{"formula": "zinc-blende InSb", "sg": "F-43m", "xc": "PET-OMat-S (machine-learned potential)", "average κL at 300 K [W/(m·K)]": 10.71, "average κL at 300 K (isotopically pure) [W/(m·K)]": 10.76, "experiment": "thermal conductivity = 17 W/(m K) (zincblende, 298 K)"}
{"formula": "In2MnZnF6", "sg": "Fm-3m", "case": "+2% biaxial strain in the (110) plane, other dimensions held", "xc": "HSE06", "mean nearest-neighbour distance [Å]": 2.277, "minimum distance from In to its nearest neighbors [Å]": 2.977, "longest In–neighbour distance in the first coordination sphere [Å]": 3.061}
{"formula": "RbMg4As3", "sg": "P4/mmm", "xc": "r2SCAN", "minimum optical phonon frequency ω_min at the Γ point (imaginary modes negative) [1/cm]": 38.89, "average κL at 300 K [W/(m·K)]": 2.272, "phonon thermal conductivity perpendicular to the c-axis at 300 K [W/(m·K)]": 3.123, "κph ∥ c at 300 K [W/(m·K)]": 0.569, "average κL at 300 K (isotopically pure) [W/(m·K)]": 2.338}
{"formula": "MgTiCuIn", "sg": "P4mm", "xc": "LAK", "E_f [eV atom⁻¹]": -0.08}
{"formula": "PbSb2Te4", "sg": "R-3m", "xc": "HSE06", "theoretical band-gap energy [eV]": 0.65}
{"formula": "LuMnNiGe2", "sg": "I-4m2", "xc": "AM05", "magnetic moment per atom [μ_B/atom]": 0.32}
{"formula": "ordered Ga0.5Al0.5N", "sg": "Pmmn", "case": "+3% shear strain between [010] and [001]", "xc": "HSE06", "theoretical lowest direct bandgap [eV]": 3.646}
{"formula": "Bi2TlO4F", "sg": "C2/m", "case": "on the lattice of Bi2InO4F", "xc": "B1WC", "theoretical band-gap energy [eV]": 2.78}
{"formula": "HfV2C2N", "sg": "P3m1", "xc": "optB86b-vdW", "remark": "doubtful: it includes the strain energy of another functional's geometry", "E_f [eV atom⁻¹]": -0.94}
{"formula": "SrZrF6", "sg": "P312", "xc": "PBEsol", "remark": "doubtful", "CBM effective mass [m_e]": 7.97}
{"formula": "Ta2NbTiN4", "sg": "Pmm2", "xc": "PBEsol", "K0 [GPa]": 330}
{"formula": "β1-Cu3Al", "sg": "Fm-3m", "case": "+0.75% uniaxial strain along [111]", "xc": "BLYP", "average DOS within approximately ±0.2 eV of the Fermi level [states/eV per atom]": 0.271, "Fermi velocity averaged over the Fermi surface [10⁵ m/s]": 12.01, "strain energy Es [meV per atom]": 0.582, "uniaxial stress (+ tensile, − compressive) [GPa]": 1.814}
{"formula": "1T-NbS2", "sg": "P-3m1", "xc": "vdW-DF2", "mean atomic volume [Å3/atom]": 21.7}
{"formula": "AuAlI4", "sg": "I-4", "xc": "HSE06", "K0 [GPa]": 6}
{"formula": "SnS2", "sg": "Fd-3m", "case": "-3.6% uniaxial strain along [001]", "xc": "PBEsol", "remark": "without LO-TO splitting", "maximum zone-center phonon frequency (no LO-TO splitting) [1/cm]": 320, "experiment": "unstrained SnS2 (P-3m1): highest zone-centre phonon = 339 cm⁻¹ (single crystal, room-temperature far-infrared reflectivity)"}
{"formula": "HfZr2S2Se2Te2", "sg": "Cm", "case": "-1.2% biaxial strain in the (001) plane", "xc": "HISS", "average DOS within approximately ±0.2 eV of the Fermi level [states/eV per atom]": 0.037}
{"formula": "ZrPd3Au2", "sg": "Cmmm", "xc": "r2SCAN", "crystallographic density Dx [g/cc]": 13.46, "mean nearest-neighbour distance [Å]": 2.821, "unit cell dimension a [Å]": 4.085, "cell length b [Å]": 12.38, "lattice constant c [Å]": 3.925, "mean bond length between the Zr site and its 12 nearest neighbours [Å]": 2.844}
{"formula": "ordered Sn0.5Ge0.5", "sg": "Pmna", "case": "+1% uniaxial strain along [010]", "xc": "r2SCAN", "minimum optical phonon frequency ω_min at the Γ point (imaginary modes negative) [1/cm]": 38.94}
{"formula": "YScSe2", "sg": "P4/mmm", "xc": "PBEsol", "remark": "without LO-TO splitting", "maximum zone-center phonon frequency (no LO-TO splitting) [1/cm]": 239}
{"formula": "Rh2In2Sn", "sg": "P-3m1", "xc": "rSCAN", "remark": "doubtful: it includes the strain energy of another functional's geometry", "E_f [eV atom⁻¹]": -0.47}
{"formula": "Al3PAs2", "sg": "Imm2", "case": "at 2 GPa", "xc": "r2SCAN", "longest Al–neighbour distance in the first coordination sphere [Å]": 2.437, "volume change [%]": -2.319}
{"formula": "Zr5TiZn2In4", "sg": "I4/mmm", "xc": "PBEsol", "vL (polycrystal) [km/s]": 4.790, "shear sound speed (polycrystalline) [km/s]": 2.614, "ΘD (elastic) [K]": 321.9}
{"formula": "AgPdAl2", "sg": "Fm-3m", "xc": "SevenNet-l3i5 (machine-learned potential)", "mean atomic volume [Å3/atom]": 15.3}
{"formula": "VRh", "sg": "Cmmm", "xc": "PET-OMAD-S (machine-learned potential)", "K0 [GPa]": 240}
{"formula": "Cu3InC", "sg": "Pm-3m", "xc": "vdW-DF3-opt2", "average DOS within approximately ±0.2 eV of the Fermi level [states/eV per atom]": 0.323}
{"formula": "HfGe3S2Se6", "sg": "Pm", "xc": "HSE06+D3(BJ)", "mean atomic volume [Å3/atom]": 21.7}
{"formula": "In5Ga2P5As2", "sg": "R3m", "case": "+1.5% biaxial strain in the (0001) plane", "xc": "LDA", "theoretical band-gap energy [eV]": 0.00}
{"formula": "ThN", "sg": "Fm-3m", "case": "on the lattice of ScN", "xc": "PBEsol", "average DOS within approximately ±0.2 eV of the Fermi level [states/eV per atom]": 0.364, "Fermi velocity averaged over the Fermi surface [10⁵ m/s]": 9.873}
{"formula": "RbSi", "sg": "P3m1", "xc": "rev-vdW-DF2", "mean atomic volume [Å3/atom]": 36.4, "experiment": "RbSi (P-43n): volume = 34.66 Å³/atom (293 K, diffraction)"}
{"formula": "NbAlCo4", "sg": "F-43m", "xc": "r2SCAN", "remark": "doubtful", "vL (polycrystal) [km/s]": 5.286, "shear sound speed (polycrystalline) [km/s]": 1.741, "ΘD (elastic) [K]": 254.3}
{"formula": "Co2Ni3Ag", "sg": "P4/mmm", "case": "-0.75% biaxial strain in the (001) plane", "xc": "MGGAC", "magnetic moment per atom [μ_B/atom]": 0.97}
{"formula": "CuAl3", "sg": "C2/c", "xc": "HSE06", "E_f [eV atom⁻¹]": -0.04}